Computed values

compound, symmetry, case, method, remark, highest zone-center phonon frequency [cm⁻¹], measured
hexagonal Cu6GePd, No. 187, -, MACE-MPA-0 (machine-learned potential), without LO-TO splitting, 222, -
orthorhombic CdHg4Se2Te3, No. 44, "+1% biaxial strain in the (010) plane, other dimensions held", PET-OMat-S (machine-learned potential), without LO-TO splitting, 148, -
hexagonal O3Sc2, No. 194, -, HSE06, without LO-TO splitting, 681, "O3Sc2 (Ia-3): highest zone-centre phonon 669 cm⁻¹ (powder, Raman)"
rhombohedral As2Na4Zn, No. 166, "-2.4% biaxial strain in the (0001) plane, other dimensions held", HSE06, without LO-TO splitting, 333, -
cubic Ir2Si, No. 225, -, LDA, without LO-TO splitting, 394, -
trigonal Al2AsP, No. 156, -2.4% biaxial strain in the (0001) plane, PET-OMAD-S (machine-learned potential), without LO-TO splitting, 430, -
Ti2Nb2C3N, Cmmm, -, PET-MAD-S 1.6 (machine-learned potential), without LO-TO splitting, 702, -
trigonal LaLiSTe, No. 156, -, MACE-MPA-0 (machine-learned potential), without LO-TO splitting, 332, -
Ag2In2STe3, C2, at 1.5 GPa, r2SCAN, without LO-TO splitting, 297, -
rhombohedral CrMn3Mo2, No. 166, +0.5% biaxial strain in the (0001) plane, r2SCAN, without LO-TO splitting, 334, -
trigonal Al2As6BGa3, No. 156, +0.8% biaxial strain in the (0001) plane, GFN1-xTB (tight binding), without LO-TO splitting, 587, -
rhombohedral Mg3O8Ti2Zn, No. 166, -, rigid-ion Morse (force field), without LO-TO splitting, 828, -
tetragonal At2Cs2K2O, No. 139, -, PBEsol, without LO-TO splitting, 261, -
orthorhombic Ca2CuO3, No. 71, -2% uniaxial strain along [100], PBEsol, without LO-TO splitting, 649, "unstrained Ca2CuO3 (Immm): highest zone-centre phonon 670 cm⁻¹ (powder, FTIR transmission)"
α-GeTe, No. 160, +3% uniaxial strain along [11-20], PBEsol, without LO-TO splitting, 123, "unstrained GeTe (rhombohedral, R3m): highest zone-centre phonon 122 cm⁻¹ (A1 mode, Raman)"
monoclinic AuBi3Co, No. 11, +2% biaxial strain in the (001) plane, r2SCAN, without LO-TO splitting, 219, -
trigonal Ba2H6Zn, No. 164, -, PBEsol, without LO-TO splitting, 1200, -
orthorhombic O3SrZn2, No. 71, -, rigid-ion Morse (force field), without LO-TO splitting, 644, -
RbTaSCl4, C2, +1% biaxial strain in the (010) plane, PBEsol, without LO-TO splitting, 462, -
tetragonal PdRuTi4, No. 123, "-3% biaxial strain in the (001) plane, other dimensions held", HISS, without LO-TO splitting, 387, -
rhombohedral BaF6Ir, No. 166, -, r2SCAN, "doubtful: the cells may be in different spin or electronic states, so their differences needn't come from the stated change; without LO-TO splitting", 623, -
trigonal HfSSe3Ti, No. 156, -, rVV10, without LO-TO splitting, 305, -
CsNaH2I4, I422, -, vdW-DF-cx, without LO-TO splitting, 947, -
MgAt2, P42/nmc, -, optB86b-vdW, without LO-TO splitting, 297, -
monoclinic CdI4Li2, No. 12, -, HSE06, without LO-TO splitting, 302, -
MoSi2-type PdTi2, -, -2.25% uniaxial strain along [100], r2SCAN, without LO-TO splitting, 319, -
monoclinic Au5Pt, No. 12, at 8 GPa, EAM (force field), without LO-TO splitting, 152, -
cubic LaPd4Zn, No. 216, -, PET-OMAD-S (machine-learned potential), without LO-TO splitting, 281, -
monoclinic Cu2HgSeSiTe3, No. 8, -2.4% uniaxial strain along [100], PBEsol, without LO-TO splitting, 370, -
hexagonal AgGeTi6, No. 187, -, PET-OMat-S (machine-learned potential), without LO-TO splitting, 254, -
Cd3ZnO4, Pm, +1.8% shear strain between [001] and [010], PBEsol, without LO-TO splitting, 497, -
trigonal Ba2Sb2Sr, No. 164, -, PET-MAD-S 1.6 (machine-learned potential), without LO-TO splitting, 125, -